{"formula": "trirutile-type magnesium ditantalate", "xc": "r2SCAN+rVV10", "net magnetic moment μ [μ_B/atom]": 0.00}
{"formula": "Al2Cr3Ge4", "sg": "I4/mmm", "xc": "r²SCAN", "net magnetic moment μ [μ_B/atom]": 0.00}
{"formula": "LiPt2", "sg": "R-3m", "xc": "r²SCAN", "net magnetic moment μ [μ_B/atom]": 0.00}
{"formula": "PRhS", "sg": "Pbca", "xc": "r2SCAN+rVV10", "net magnetic moment μ [μ_B/atom]": 0.00}
{"formula": "lead diselenide (PbSe2)", "sg": "Pa-3", "xc": "r2SCAN+rVV10", "net magnetic moment μ [μ_B/atom]": 0.00}
{"formula": "MnO8Tb2V", "sg": "I-4m2", "xc": "r2SCAN+rVV10", "remark": "4f moments left out; the magnetic order is undecided", "net magnetic moment μ [μ_B/atom]": 0.17}
{"formula": "InO(NO3)", "sg": "I-4", "xc": "r2SCAN+rVV10", "net magnetic moment μ [μ_B/atom]": 0.00}
{"formula": "AlB2CoO6", "sg": "R-3", "xc": "HSEsol", "net magnetic moment μ [μ_B/atom]": 0.00}
{"formula": "Al2O9Ti3", "sg": "C2/c", "xc": "r²SCAN", "net magnetic moment μ [μ_B/atom]": 0.00}
{"formula": "LuO2Tl", "sg": "R-3m", "xc": "r²SCAN", "net magnetic moment μ [μ_B/atom]": 0.00}
{"formula": "AlN2Sc", "sg": "Pmc21", "xc": "r²SCAN", "net magnetic moment μ [μ_B/atom]": 0.00}
{"formula": "Br8HfZr", "sg": "P2", "xc": "r2SCAN+rVV10", "net magnetic moment μ [μ_B/atom]": 0.00}
{"formula": "Nb2Ti", "sg": "P-3m1", "xc": "r²SCAN", "net magnetic moment μ [μ_B/atom]": 0.00}
{"formula": "CuGe3Si", "sg": "R-3m", "xc": "r²SCAN", "net magnetic moment μ [μ_B/atom]": 0.00}
{"formula": "tellurium disulfide (TeS2)", "sg": "R-3m", "xc": "r2SCAN+rVV10", "net magnetic moment μ [μ_B/atom]": 0.00}
{"formula": "D022 Pt3V", "xc": "r²SCAN", "net magnetic moment μ [μ_B/atom]": 0.00, "experiment": "saturation moment per atom = 0.025 μB (4.2 K, high-field magnetization to 150 kOe)"}